Calculated properties

Task: estimate the r2SCAN+D3(BJ) result for Zr_Nb (site 1 of 2) in NbS3-I (P-1, triclinic) (on 1 of 8 sublattice sites).
Answer: lattice parameter a 4.978 angstrom, unit-cell edge length b 6.782 angstrom, c-axis length 9.072 angstrom, avg. dopant–NN distance (8 neighbors) 2.606 angstrom and change in average atomic volume -0.177 %

Task: estimate the HSE06 result for a PtSnS(1 0 0) slab (Pca21, orthorhombic) (6.1 Å thick film).
Answer: VBM depth below vacuum 5.93 eV

Q: What does optB88-vdW give for a thin (110)-oriented layer of MgAuIn (~9 Å thick)?
A: The density of states within about 0.2 eV of the Fermi energy is 0.395 states/eV per atom.

Q: What does HSE06 give for Ge_In in InAsS (P21/m, monoclinic) (on 1 of 8 sublattice sites)?
A: The theoretical energy gap between occupied and unoccupied states is 0.000 eV.

Q: What does r2SCAN give for a Ti3Pt2NiSi3(0 1 0) slab (Imm2, orthorhombic) (12.2 Å thick film)?
A: The surface energy σ is 2.23 J/m².

Q: What does HSE06 give for neutral V_Si in Ba3SiO (Imma, orthorhombic) (30 atoms per supercell) (remark: doubtful)?
A: The cell spin magnetic moment is 0.250 μB and the largest local magnetic moment (spin contribution) is 0.032 μB.

Task: estimate the r2SCAN result for O_N (3-fold site) in a sheet of W2N3 (on 1 of 21 sublattice sites).
Answer: electron work function 7.19 eV

Q: What does r2SCAN give for an InGaSb2(1 1 0) slab (Pmc21, orthorhombic) (15.4 Å thick film)?
A: The average nearest-neighbour interatomic distance is 2.683 angstrom, the film thickness measured between the outermost atomic centers is 13.44 angstrom and the shortest interatomic distance d_min is 2.576 angstrom.

Q: What does PBEsol give for Mg2In9Sn (P4/mmm, tetragonal)?
A: The lattice parameter a is 4.641 angstrom and the c-axis length is 13.71 angstrom.

Task: estimate the SCAN+rVV10 result for a sheet of MnCr2O8.
Answer: EA 7.23 eV

Task: estimate the SevenNet-0 (machine-learned potential) result for NbC (Amm2).
Answer: average volume per atom 11.9 A^3/atom
Experimentally, NbC (Fm-3m) has a volume of 11.16 Å³/atom (diffraction).

Task: estimate the LDA result for neutral H_i in MnCl2Br2 (P-1, triclinic) (30 atoms per supercell).
Answer: cell spin magnetic moment 19 μB and largest local magnetic moment (spin contribution) 3.896 μB

Q: What does HSE06 give for Ni2AlGe3 (C2221, orthorhombic)?
A: The density of states within about 0.4 eV of the Fermi energy is 0.199 states/eV per atom.

Q: What does MS1 give for BaI4 (P-1, triclinic) (remark: doubtful: it includes the strain energy of another functional's geometry)?
A: The heat of formation is -1.29 eV per atom.

Task: estimate the r2SCAN+rVV10 result for CsHS2O7 (P-1, triclinic).
Answer: theoretical width of the largest electronic gap close to E_F 6.309 eV and theoretical energy gap between occupied and unoccupied states 6.309 eV

Q: What does r2SCAN give for TiNbAl3Pt3 (Pmm2, orthorhombic)?
A: The density of states within about 0.4 eV of the Fermi energy is 0.594 states/eV per atom, the arithmetic mean of the Voigt and Reuss shear moduli is 78.48 GPa, the VRH Young's modulus is 204.8 GPa, the energy relative to the composition-weighted average of Nb2Al3Pt3 and Ti2Al3Pt3 in their Pmmn forms is 0.659 meV/atom, the Poisson's ratio ν_H in the Hill approximation is 0.305 and the polycrystalline P-wave velocity is 5.087 km/s.

Q: What does MACE-MPA-0 (machine-learned potential) give for PdNi5Te8 (F-43m, cubic)?
A: The arithmetic mean of the Voigt and Reuss shear moduli is 25.61 GPa, the VRH Young's modulus is 68.93 GPa, the C11 is 103.7 GPa, the C12 is 59.96 GPa, the C44 is 28.46 GPa and the highest phonon frequency at q = 0 for the cell used in the calculation is 213.6 cm-1.

Q: What does HISS give for a RuPt2(0 0 1) slab (I4/mmm, tetragonal) (11.7 Å thick film)?
A: The theoretical band gap is 0.00 eV.

Q: What does PBEsol+SOC give for a FeCuO3(0001) slab (R-3, rhombohedral) (4.5 Å thick film) (remark: not the ground state; doubtful: it includes the strain energy of another functional's geometry)?
A: The surface energy σ is 0.53 J/m².

Task: estimate the HSE12 result for a Co4Ga3Ge(1 1 0) slab (P4/mmm, tetragonal) (4.0 Å thick film) (remark: doubtful: it includes the strain energy of another functional's geometry).
Answer: surface energy σ 0.51 J/m²

Q: What does MACE-MPA-0+D3(BJ) (machine-learned potential) give for Se substituting for Cl in ZrCl2I2 (P2/c) (1 in 12)?
A: The energy of substitution is 1.80 eV.

Q: What does HSE06 give for Si substituting for In (site 3 of 3) in In3Ga5P2As6 (P1) (1 in 6)?
A: The theoretical width of the largest electronic gap close to E_F is 0.876 eV and the theoretical energy gap between occupied and unoccupied states is 0.000 eV.

Task: estimate the HSE06 result for a sheet of NbWS2Te2 (remark: doubtful).
Answer: electron work function 5.12 eV

Q: What does r2SCAN+rVV10 give for In substituting for Si in La2Ni2GeSi (P4mm) (1 in 4)?
A: The density of states within about 0.4 eV of the Fermi energy is 0.739 states/eV per atom.

Q: What does r2SCAN give for a neutral N vacancy (site 4 of 5) in Ta3W5C3N5 (Pm) (32-atom cell, from the pure elements)?
A: The formation energy E_f is 0.89 eV.

Q: What does r2SCAN give for NaLiSn2Br6 (R3, rhombohedral)?
A: The lattice parameter a is 7.493 angstrom and the c-axis length is 20.03 angstrom.

Q: What does vdW-DF2 give for a Sc3AsSe2(0 1 0) slab (C2/m, monoclinic) (5.7 Å thick film) (remark: doubtful: it includes the strain energy of another functional's geometry)?
A: The surface energy σ is 1.06 J/m².

Q: What does r2SCANh give for Zn substituting for Ca in CaGeO3 perovskite (Pnma) (12.5% Zn)?
A: The theoretical width of the largest electronic gap close to E_F is 3.839 eV and the theoretical energy gap between occupied and unoccupied states is 3.839 eV.

Q: What does HISS give for a MgZnTe2(0 1 0) slab (Pna21, orthorhombic) (17.7 Å thick film)?
A: The theoretical band gap is 3.35 eV.

Task: estimate the mBEEF result for the (010) surface of TiCoNi4Al4 (Cm) (6.1 Å film).
Answer: electron work function 4.84 eV

Task: estimate the PET-OMat-S (machine-learned potential) result for TaCo2In (Fm-3m, cubic).
Answer: arithmetic mean of the Voigt and Reuss shear moduli 84.83 GPa, VRH Young's modulus 220.1 GPa, C11 264.9 GPa, C12 139.1 GPa, C44 103.7 GPa and Poisson's ratio ν_H in the Hill approximation 0.297

Q: What does LDA give for Pb3SnO6 (R-3, rhombohedral)?
A: The theoretical width of the largest electronic gap close to E_F is 0.764 eV and the theoretical energy gap between occupied and unoccupied states is 0.764 eV.